Within HSE06 hybrid DFT, tetragonal InCaN(110) (No. 129) (10.2 Å thick film) is found to have a calculated band gap of 0.00 eV.

The (110) surface of Fe2CoPtNi2 (P4mm) (7.3 Å film) was studied in HISS, where its calculated band gap equals 0.00 eV.

Within r2SCAN meta-GGA, tetragonal AuPd3Fe2(110) (No. 123) (7.7 Å thick film) is found to have a calculated band gap of 0.00 eV.

tetragonal Ru4Mn2ScHf5 (No. 139) was studied in PBEsol+DMFT, where its calculated band gap equals 0.00 eV.

Within HSE06 hybrid DFT, monoclinic Hf8C2N3(100) (No. 12) (10.5 Å thick film) is found to have a calculated band gap of 0.00 eV.

Within DFT (PBEsol), orthorhombic SnZnCa (No. 63) is found to have a calculated band gap of 0.00 eV.

rhombohedral Nb2CSb(11-20) (No. 166) (8.2 Å thick film) was studied in BLYP, where its calculated band gap equals 0.00 eV.

Within MS0, tetragonal Pd4Se (No. 114) is found to have a calculated band gap of 0.00 eV. Experimentally, it has a band gap of 0 eV (a metal, no gap).

Within DFT (PBEsol), a (100)-oriented slab of Rh3Cr (ca. 8 Å thick) is found to have a calculated band gap of 0.00 eV.

Within DFT (PBEsol), rhombohedral Zn4CdSeTe4(11-20) (No. 160) (8.6 Å thick film) is found to have a calculated band gap of 1.66 eV.

orthorhombic Ba3GeO(001) (No. 62) (11.2 Å thick film) was studied in DFT (PBEsol) (remark: doubtful: the gap is so narrow that the bands may be crossed or inverted), where its calculated band gap equals 0.11 eV. As measured, bulk Ba3GeO (orthorhombic inverse perovskite, Pnma) has a band gap of 0.58 eV (ceramic, 300 K, diffuse reflectance).

Within HISS, triclinic InCsBr3(010) (No. 2) (22.5 Å thick film) is found to have a calculated band gap of 4.07 eV.

tetragonal Al2Ta3(101) (No. 127) (10.8 Å thick film) was studied in HSE06 hybrid DFT, where its calculated band gap equals 0.00 eV.

Within SOGGA, a (100)-oriented slab of Sc4SiPS2 (thickness of about 10 Å, with substitution of the outermost Sc by Lu) is found to have a calculated band gap of 0.00 eV.

Within HISS, monoclinic SnBa2Te3(001) (No. 15) (18.1 Å thick film) is found to have a calculated band gap of 2.22 eV.

Within HSE12s, orthorhombic InMo3Cr2V6 (No. 71) is found to have a calculated band gap of 0.00 eV.